Calculated properties

orthorhombic RuB2, +0.75% shear strain between [001] and [100] / HISS / electronic DOS in a window of about ±0.2 eV centered on the Fermi energy 0.102 states/eV per atom / energy difference ΔE with respect to the unstrained lattice 0.219 meV/atom / shear stress τ 1.061 GPa
tetragonal Rh-Cu compound Rh5Cu (P4/mmm), at 16 GPa / HISS / lowest ω_opt(Γ) (< 0 if imaginary) 102.6 cm-1
tetragonal Ba-Mg-Al compound Ba2MgAl7 (P-4m2) / DFT (PBEsol) / bulk resistivity at room temperature 25.3 uOhm cm
beta-B2O3 (Cmc21) / DFT (PBEsol) / total (electronic + ionic) dielectric constant 6.3; vs measured: B2O3 (amorphous): static permittivity 3.2 (trace sodium oxide impurity)
tetragonal silver aluminum selenide (AgAlSe2) (P-4m2), -0.75% biaxial strain in the (001) plane / PBEsol+D3(BJ) / theoretical band gap Eg 0.78 eV; vs measured: unstrained AgAlSe2 (I-42d): band gap 2.55 eV
NbCoPtSi2 (I-4m2) / DFT (PBEsol) (remark: without LO-TO splitting) / maximum zone-center phonon frequency (no LO-TO splitting) 576 cm-1
delafossite PdCoO2 (R-3m), +1.5% uniaxial strain along [1-100] / MACE-MPA-0 (machine-learned potential) (remark: without LO-TO splitting) / maximum zone-center phonon frequency (no LO-TO splitting) 518 cm-1; vs measured: unstrained PdCoO2 (delafossite, R-3m): highest zone-centre phonon 730 cm⁻¹ (single crystal)
two-layer pseudowollastonite (CaSiO3) (C2/c) / DFT (r2SCAN) / a 11.81 angstrom / unit-cell edge length b 6.846 angstrom / lattice parameter c 10.51 angstrom / ρ 2.923 g cm⁻³ / nearest-neighbor distance averaged over all atoms 1.742 angstrom / conventional unit-cell parameter β 111.3 degrees; vs measured: density 2.905 g/cm³ (α, pseudowollastonite)
monoclinic Ag2LuGaSe2Te2 (C2) / PET-MAD-S 1.6 (machine-learned potential) / arithmetic mean of the Voigt and Reuss shear moduli 9.87 GPa / E_VRH 27.59 GPa / νH 0.397 / vL (polycrystal) 3.083 km/s / S-wave velocity of the polycrystalline material 1.273 km/s / θD from the mean sound velocity 138.4 K
rhombohedral ordered Mg0.25Cd0.25Zn0.5S (R3m) / PBEsol+U / theoretical direct gap Eg,dir 1.692 eV
cubic strontium silver arsenide (Sr2AgAs) (Fm-3m) / DFT (PBEsol) / average volume per atom 27.1 Å^3/atom
rhombohedral bismuth gallium fluoride (BiGaF6) (R-3) / hybrid DFT (HSE06) (remark: doubtful) / electron effective mass m* 0.69 mₑ
cubic Cs3SO4H (P-43m) / MS2 / orientationally averaged effective hole mass (harmonic average) 0.615 mₑ
NbMnFe (Imma) / DFT (PBEsol) / lowest ω_opt(Γ) (< 0 if imaginary) 84.92 cm-1
orthorhombic SrCaMgAsP (Cmc21) / PET-OMat-S+D3(BJ) (machine-learned potential) / formation energy from the elements -1.11 eV/atom
ScAl2CNO (R-3m) / hybrid DFT (HSE06) / theoretical band gap Eg 1.10 eV
rhombohedral ordered Cd0.2Hg0.6Zn0.2S (R3m), at 1 GPa / DFT (r2SCAN) / lowest ω_opt(Γ) (< 0 if imaginary) 16.38 cm-1
monoclinic ordered Sr0.5Ca0.5Hg2 (Cm) / DFT (PBEsol) (remark: doubtful: the reference from which the result counts may be unsound) / ΔE_mix vs. Imma CaHg2 and Imma SrHg2 6.974 meV/atom
tetragonal potassium indium sulfide (KInS2) (I-4m2) / AK13 / direction-averaged optical dielectric constant 3.812 / orientationally averaged refractive index in the long-wavelength limit 1.952
tetragonal lithium scandium gallium telluride (Li2ScGaTe4) (I-4) / r2SCAN+D3(BJ)-ATM / formation energy from the elements -0.95 eV/atom
SnVS3Se (P3m1) / MS-PBEl / maximum spin magnetic moment on a single atom 1.341 μ_B
trigonal zirconium tantalum niobium nitride (ZrTaNb2N4) (P3m1) / DFT (r2SCAN) / electronic DOS in a window of about ±0.2 eV centered on the Fermi energy 0.220 states/eV per atom
trigonal Ti3PtS3Se5 (P3m1) / DFT (LDA) / electronic DOS in a window of about ±0.4 eV centered on the Fermi energy 0.320 states/eV per atom
tetragonal Ta-W-Mo compound Ta2W2Mo (I4mm) / r2SCAN+rVV10 / average volume per atom 16.4 Å^3/atom
L10 VPt, -1% biaxial strain in the (001) plane / DFT (PBEsol) (remark: without LO-TO splitting) / maximum zone-center phonon frequency (no LO-TO splitting) 233 cm-1
CuAu-I-type MnPd, -2.25% uniaxial strain along [110] / DFT (PBEsol) / total magnetic moment per atom 0.00 μB per atom
trigonal potassium lithium cadmium sulfide (KLiCdS2) (P3m1) / HSEsol / theoretical direct gap Eg,dir 2.567 eV
monoclinic K2MoO2S2 (C2/c) / hybrid DFT (HSE06) / a 11.57 angstrom / unit-cell edge length b 7.077 angstrom / lattice parameter c 10.09 angstrom / ρ 2.620 g cm⁻³ / nearest-neighbor distance averaged over all atoms 2.171 angstrom / conventional unit-cell parameter β 124.0 degrees
LuCuSi (P63mc), +3% biaxial strain in the (0001) plane / HSEsol / electronic DOS in a window of about ±0.2 eV centered on the Fermi energy 0.097 states/eV per atom / energy difference ΔE with respect to the unstrained lattice 21.14 meV/atom / mean in-plane stress (negative in compression) 6.530 GPa
orthorhombic Nb-Al compound NbAl2 (Pmmn) / DFT (PBEsol) / average volume per atom 16.7 Å^3/atom
trigonal rubidium cadmium indium bromide (RbCdInBr6) (P312) / r2SCAN+D3(BJ)-ATM / electron effective mass m* 0.58 mₑ
rhombohedral SrMg2P2O8 (R-3) / DFT (PBEsol) / theoretical band gap Eg 5.41 eV